First-principles data

Task: estimate the PBEsol+D3(BJ) result for ZnCa2SrBa (P4/mmm).
Answer: energy of formation 0.03 eV/atom

Task: estimate the r2SCAN result for CdSc2 (P63/mmc).
Answer: energy of formation -0.25 eV/atom

Q: What does HSE06 give for Co2MnIn (Fm-3m) (remark: doubtful)?
A: The energy of formation is -0.16 eV/atom.

Q: What does PET-OMAD-S (machine-learned potential) give for Ti3GaB (Cmcm)?
A: The energy of formation is -0.49 eV/atom.

Task: estimate the rSCAN result for Ni2RuFeY4 (I4/mmm) (remark: doubtful: it includes the strain energy of another functional's geometry).
Answer: energy of formation -0.17 eV/atom

Task: estimate the HSE06 result for Ta2Nb2W4BC3 (Cm).
Answer: energy of formation -0.41 eV/atom

Q: What does HSE06 give for ordered Al3Mo0.5W0.5Co2 (I4/mmm) (remark: doubtful)?
A: The energy of formation is -0.34 eV/atom.

Task: estimate the LDA result for Heusler GaCo2Fe.
Answer: energy of formation -0.24 eV/atom
Measurements on GaCo2Fe (Fm-3m) find a formation enthalpy of -103.2 kJ/mol (powder, 298 K, high-temperature direct synthesis calorimetry).

Task: estimate the r2SCAN result for MgTiRhIn (F-43m).
Answer: energy of formation -0.46 eV/atom

Task: estimate the LDA result for Sc3Zn2Sn (P4/mmm) (remark: doubtful: it includes the strain energy of another functional's geometry).
Answer: energy of formation -0.47 eV/atom

Task: estimate the vdW-DF2 result for Ga2B2N3Sb (R3m).
Answer: energy of formation 0.10 eV/atom

Q: What does r2SCAN give for Ga3PNSb (Cm)?
A: The energy of formation is -0.09 eV/atom.

Q: What does rMS-RPBEl give for ordered GaP0.75Sb0.25 (P3m1)?
A: The energy of formation is -0.27 eV/atom.

Q: What does PET-OMat-S (machine-learned potential) give for IrNiIn4 (P4/mmm)?
A: The energy of formation is -0.15 eV/atom.

Q: What does LDA give for ordered Mg0.25Cd0.75O (Pmmm) (remark: doubtful: it includes the strain energy of another functional's geometry)?
A: The energy of formation is -1.76 eV/atom.

Q: What does SCAN+rVV10 give for Hf4GaSnN2 (P-6m2) (remark: doubtful: it includes the strain energy of another functional's geometry)?
A: The energy of formation is -1.23 eV/atom.